Benchmark for C24H20AsI (I-4)

Volume: calculated: r²SCAN+rVV10 10.44 Å³/atom | experiment: 11.09 Å³/atom (294 K, diffraction)